First-principles data

| crystal | symmetry | case | theory | remark | result | experiment |
|---|---|---|---|---|---|---|
| FeCo$_2$Ni | P4mm | - | PBE | - | mean atomic volume 11.1 Å³ per atom | - |
| HfTaFe$_4$ | P6$_3$mc | - | LDA | doubtful: it includes the strain energy of another functional's geometry | heat of formation -0.29 eV/atom | - |
| Sr$_3$HfSn$_2$O$_9$ | Cmmm | - | r2SCAN | - | mean atomic volume 13.6 Å³ per atom | - |
| H2Mg2SiO5 | Imm2 | - | r2SCAN | - | mean atomic volume 11.5 Å³ per atom | - |
| Fe$_{21}$Pb$_2$Ge$_6$ | Fm-3m | - | PBE | - | lattice parameter along the a axis 11.74 Å | - |
| Sc$_8$AlGaN$_{10}$ | R-3m | - | PBE | - | mean atomic volume 11.1 Å³ per atom | - |
| TiSi$_3$O$_8$ | R-3m | 38% unlike-species pairs, R-3m ordering | PBEsol+U | doubtful: it includes the strain energy of another functional's geometry | total energy with respect to the R3m configuration with 50% unlike-atom pairs 1.521 meV per atom | - |
| WMoO6 | P21/m | +0.75% biaxial strain in the (001) plane | rev-vdW-DF2 | - | calculated electronic band gap 1.25 eV | - |
| wurtzite BP | P63mc | at 10 GPa | LDA | without LO-TO splitting | highest Γ-point phonon frequency 860 cm^-1 | BP (zinc blende, F-43m) at ambient pressure: highest zone-centre phonon 794 cm⁻¹ (300 K, Raman scattering) |
| KLaTi$_2$O$_6$ | Amm2 | under biaxial strain of +2% in the (001) plane, other dimensions fixed | PBEsol | - | E$_{strained}$ − E$_{unstrained}$ 11.48 meV per atom; average in-plane normal stress (+ tensile, − compressive) 7.779 GPa | - |
| Ga$_3$PAs$_2$ | Cc | - | PBE0@PBE | - | calculated lowest direct bandgap 2.374 eV | - |
| ZrHfO$_4$ | Cmmm | - | AM05 | - | mean atomic volume 12.7 Å³ per atom | - |
| HfSi$_4$C$_5$ | R3m | - | PET-OMat-S (machine-learned potential) | - | elastic stiffness coefficient c$_{11}$ 352.7 GPa; elastic stiffness coefficient c$_{12}$ 111.5 GPa; elastic stiffness coefficient c$_{13}$ 71.72 GPa; elastic stiffness coefficient c$_{33}$ 436.5 GPa; elastic stiffness coefficient c$_{44}$ -1106 GPa | - |
| ScCu$_2$ | I4/mmm | - | LDA | - | density of electronic states g(E) within roughly 0.2 eV on either side of the Fermi level 0.375 states/eV per atom; Fermi velocity averaged over the Fermi surface 5.121 10⁵ m/s | - |
| SnSi$_3$O$_8$ | Immm | - | SevenNet-l3i5 (machine-learned potential) | - | VRH shear modulus G 136.1 GPa; E$_{VRH}$ 340.8 GPa | - |
| rhombohedral barium titanium oxide | R3m | -3.6% axial strain along [1-100] at fixed cross-section | SevenNet-l3i5 (machine-learned potential) | - | E$_{strained}$ − E$_{unstrained}$ 13.04 meV per atom; σ$_{uniaxial}$ (tensile > 0) -9.022 GPa | - |
| Sn (tin) | P4$_3$2$_1$2 | - | PBE | - | mean atomic volume 31.7 Å³ per atom | Sn (I41/amd): volume 27.05 Å³/atom (diffraction) |
| TaNbN$_2$ | P-6 | - | PET-OMat-S (machine-learned potential) | without LO-TO splitting | highest Γ-point phonon frequency 670 cm^-1 | - |
| ScNbO$_4$ (scandium niobate) | P-4m2 | - | MACE-MPA-0+D3(BJ) (machine-learned potential) | - | mean atomic volume 10.6 Å³ per atom | - |
| ZrSiC2 | P63mc | - | PBEsol | - | calculated lowest direct bandgap 0.842 eV | - |
| Ti4MoCN4 | Imm2 | - | GFN1-xTB (tight binding) | - | mean atomic volume 9.3 Å³ per atom | - |
| PtPd$_2$ | I4/mmm | uniaxial [100] strain of +2% | SevenNet-0 (machine-learned potential) | - | E$_{strained}$ − E$_{unstrained}$ 2.497 meV per atom; σ$_{uniaxial}$ (tensile > 0) 2.398 GPa | - |
| HfWCSi | R3m | - | PET-MAD-S 1.6 (machine-learned potential) | without LO-TO splitting | highest Γ-point phonon frequency 626 cm^-1 | - |
| Mn$_3$CuN (manganese copper nitride) | P-4m2 | - | MACE-MPA-0 (machine-learned potential) | doubtful | mean atomic volume 11.1 Å³ per atom | - |